DFT results

formula; symmetry; method; result; experiment
La₅AgPb₃; P6₃/mcm; r2SCAN meta-GGA; "elastic constant C33 58.81 GPa; elastic constant C44 26.72 GPa; Poisson's ratio (Hill average) 0.290; longitudinal speed of sound in a polycrystal 3.187 km/s; transverse speed of sound in a polycrystal 1.732 km/s; elastic Debye temperature 180.1 K"; Debye temperature 142 K (from the low-temperature heat capacity, on a single crystal)
Ti₄CuNi; P4/mmm; DFT (PBEsol); "elastic constant C33 174.6 GPa; elastic constant C44 89.75 GPa; Poisson's ratio (Hill average) 0.312; longitudinal speed of sound in a polycrystal 6.167 km/s; transverse speed of sound in a polycrystal 3.227 km/s; elastic Debye temperature 440.7 K"; -
BeZnSnGeP4; I-4; r2SCAN meta-GGA; "elastic constant C33 138.9 GPa; elastic constant C44 68.49 GPa; highest zone-centre vibration of the computed cell 538.3 cm⁻¹; energy of mixing from Be2SnGeP4 and Zn2SnGeP4 in the I-4 structure 16.01 meV/atom; Poisson's ratio (Hill average) 0.230; longitudinal speed of sound in a polycrystal 6.182 km/s"; -
Ta₄Al₂CN; P3̄m1; DFT (PBEsol); "elastic constant C33 356.5 GPa; elastic constant C44 159.8 GPa; Poisson's ratio (Hill average) 0.256; longitudinal speed of sound in a polycrystal 5.617 km/s; transverse speed of sound in a polycrystal 3.216 km/s; elastic Debye temperature 443.0 K"; -
Ta2Mo; P-3m1; DFT (PBEsol); "elastic constant C33 301.0 GPa; elastic constant C44 63.51 GPa; Poisson's ratio (Hill average) 0.387; longitudinal speed of sound in a polycrystal 4.493 km/s; transverse speed of sound in a polycrystal 1.933 km/s; elastic Debye temperature 254.1 K"; -
Hf₂AlN MAX phase; -; DFT (PBEsol); "elastic constant C33 273.8 GPa; elastic constant C44 130.0 GPa; Poisson's ratio (Hill average) 0.216; longitudinal speed of sound in a polycrystal 5.442 km/s; transverse speed of sound in a polycrystal 3.276 km/s; elastic Debye temperature 433.4 K"; -
Sc5Te3; P63/mcm; DFT (PBEsol); "elastic constant C33 154.6 GPa; elastic constant C44 24.18 GPa; Poisson's ratio (Hill average) 0.317"; -
Pd₇GaAs₂; I4/mmm; DFT (PBEsol); "elastic constant C33 213.6 GPa; elastic constant C44 67.29 GPa; Poisson's ratio (Hill average) 0.355; longitudinal speed of sound in a polycrystal 4.872 km/s; transverse speed of sound in a polycrystal 2.311 km/s; elastic Debye temperature 310.2 K"; -
Co₃Pt₂NiSi₃; P3m1; DFT (PBEsol); "elastic constant C33 290.2 GPa; elastic constant C44 88.82 GPa; Poisson's ratio (Hill average) 0.341; longitudinal speed of sound in a polycrystal 5.573 km/s; transverse speed of sound in a polycrystal 2.735 km/s; elastic Debye temperature 389.1 K"; -
Hg₈SeTe₇; P4̄2m; DFT (PBEsol); "elastic constant C33 53.35 GPa; elastic constant C44 20.53 GPa; Poisson's ratio (Hill average) 0.354"; -
MgYAu2; P4/mmm; r2SCAN meta-GGA; "elastic constant C33 132.1 GPa; elastic constant C44 36.12 GPa; Poisson's ratio (Hill average) 0.330; longitudinal speed of sound in a polycrystal 3.563 km/s; transverse speed of sound in a polycrystal 1.796 km/s; elastic Debye temperature 219.4 K"; -
Y2AgSn; P4/mmm; optB88-vdW; "elastic constant C33 79.44 GPa; elastic constant C44 34.29 GPa; Poisson's ratio (Hill average) 0.334"; -
Rh₃Cu₃S₈; R3̄m; DFT (PBEsol); "elastic constant C33 142.8 GPa; elastic constant C44 25.82 GPa; Poisson's ratio (Hill average) 0.390"; -
Ti₅MoCu₂; I4/mmm; DFT (PBEsol); "elastic constant C33 172.2 GPa; elastic constant C44 65.79 GPa; Poisson's ratio (Hill average) 0.374; longitudinal speed of sound in a polycrystal 5.504 km/s; transverse speed of sound in a polycrystal 2.472 km/s; elastic Debye temperature 337.5 K"; -
Ir₅InAl₄; P4/mmm; DFT (PBEsol); "elastic constant C33 333.2 GPa; elastic constant C44 105.5 GPa; Poisson's ratio (Hill average) 0.297; longitudinal speed of sound in a polycrystal 5.176 km/s; transverse speed of sound in a polycrystal 2.780 km/s; elastic Debye temperature 383.2 K"; -
Ge₄C; R3̄m; DFT (PBEsol); "elastic constant C33 205.9 GPa; elastic constant C44 52.61 GPa; Poisson's ratio (Hill average) 0.253; Vickers hardness (empirical estimate) 7.754 GPa; longitudinal speed of sound in a polycrystal 5.321 km/s; transverse speed of sound in a polycrystal 3.062 km/s"; -
Ru3RhPt2; P3m1; DFT (PBEsol); "elastic constant C33 515.3 GPa; elastic constant C44 60.33 GPa; Poisson's ratio (Hill average) 0.340; longitudinal speed of sound in a polycrystal 5.401 km/s; transverse speed of sound in a polycrystal 2.662 km/s; elastic Debye temperature 369.5 K"; -
La₂Ir₄InGa₃; P4̄m2; HSE06 hybrid DFT; "elastic constant C33 204.0 GPa; elastic constant C44 30.47 GPa; Poisson's ratio (Hill average) 0.377"; -
La₂Cu₃Si; P6₃/mmc; DFT (PBEsol); "elastic constant C33 177.4 GPa; elastic constant C44 50.80 GPa; Poisson's ratio (Hill average) 0.275; longitudinal speed of sound in a polycrystal 4.471 km/s; transverse speed of sound in a polycrystal 2.491 km/s; elastic Debye temperature 316.9 K"; -
NiAu4Sn10; R-3m; DFT (PBEsol); "elastic constant C33 104.5 GPa; elastic constant C44 12.26 GPa; Poisson's ratio (Hill average) 0.456; longitudinal speed of sound in a polycrystal 3.070 km/s; transverse speed of sound in a polycrystal 0.876 km/s; elastic Debye temperature 103.5 K"; -
BeCd4Se4S; I-4; r2SCAN meta-GGA; "elastic constant C33 77.00 GPa; elastic constant C44 28.72 GPa; energy of mixing from BeCd4Se5 and BeCd4S5 in the I-4 structure 4.493 meV/atom; Poisson's ratio (Hill average) 0.343; longitudinal speed of sound in a polycrystal 4.032 km/s; transverse speed of sound in a polycrystal 1.974 km/s"; -
Co₃Ni₂Si₁₀; I4/mmm; DFT (PBEsol); "elastic constant C33 257.9 GPa; elastic constant C44 105.8 GPa; Poisson's ratio (Hill average) 0.312"; -
Hf₂VCN₂; P3m1; DFT (PBEsol); "elastic constant C33 466.5 GPa; elastic constant C44 203.2 GPa; Poisson's ratio (Hill average) 0.229; longitudinal speed of sound in a polycrystal 6.599 km/s; transverse speed of sound in a polycrystal 3.915 km/s; elastic Debye temperature 586.2 K"; -
Ca₂Zn₂SiGe; P6̄m2; DFT (PBEsol); "elastic constant C33 58.46 GPa; elastic constant C44 41.90 GPa; Poisson's ratio (Hill average) 0.191; longitudinal speed of sound in a polycrystal 5.273 km/s; transverse speed of sound in a polycrystal 3.259 km/s; elastic Debye temperature 389.9 K"; -
La₄YGa₅; P4/mmm; DFT (PBEsol); "elastic constant C33 82.24 GPa; elastic constant C44 43.63 GPa; Poisson's ratio (Hill average) 0.284; longitudinal speed of sound in a polycrystal 3.925 km/s; transverse speed of sound in a polycrystal 2.155 km/s; elastic Debye temperature 245.2 K"; -
Pt₆Zn₈Al; R3̄; DFT (PBEsol); "elastic constant C33 265.5 GPa; elastic constant C44 20.85 GPa; Poisson's ratio (Hill average) 0.395; longitudinal speed of sound in a polycrystal 4.004 km/s; transverse speed of sound in a polycrystal 1.666 km/s; elastic Debye temperature 223.4 K"; -
Y5NiSe4; I4/m; DFT (PBEsol); "elastic constant C33 182.9 GPa; elastic constant C44 29.88 GPa; Poisson's ratio (Hill average) 0.274; longitudinal speed of sound in a polycrystal 4.789 km/s; transverse speed of sound in a polycrystal 2.672 km/s; elastic Debye temperature 312.4 K"; -
Ti₃Cu₂Ga; P4/mmm; DFT (PBEsol); "elastic constant C33 194.6 GPa; elastic constant C44 96.74 GPa; Poisson's ratio (Hill average) 0.330; longitudinal speed of sound in a polycrystal 5.605 km/s; transverse speed of sound in a polycrystal 2.821 km/s; elastic Debye temperature 388.8 K"; -
LaIr₂SnSb; P4/nmm; DFT (PBEsol); "elastic constant C33 218.1 GPa; elastic constant C44 46.94 GPa; Poisson's ratio (Hill average) 0.362; longitudinal speed of sound in a polycrystal 4.128 km/s; transverse speed of sound in a polycrystal 1.921 km/s; elastic Debye temperature 232.5 K"; -
La₂AsSb; P6₃/mmc; DFT (PBEsol); "elastic constant C33 109.1 GPa; elastic constant C44 44.56 GPa; Poisson's ratio (Hill average) 0.282; longitudinal speed of sound in a polycrystal 4.112 km/s; transverse speed of sound in a polycrystal 2.267 km/s; elastic Debye temperature 238.1 K"; -
Au₂Cu₃; R3̄m; DFT (PBEsol); "elastic constant C33 267.1 GPa; elastic constant C44 35.38 GPa; Poisson's ratio (Hill average) 0.362; longitudinal speed of sound in a polycrystal 4.009 km/s; transverse speed of sound in a polycrystal 1.865 km/s; elastic Debye temperature 256.0 K"; -
TiMo₂SiC₄; P3m1; DFT (PBEsol); "elastic constant C33 235.4 GPa; elastic constant C44 66.42 GPa; Poisson's ratio (Hill average) 0.378; longitudinal speed of sound in a polycrystal 7.253 km/s; transverse speed of sound in a polycrystal 3.216 km/s; elastic Debye temperature 470.7 K"; -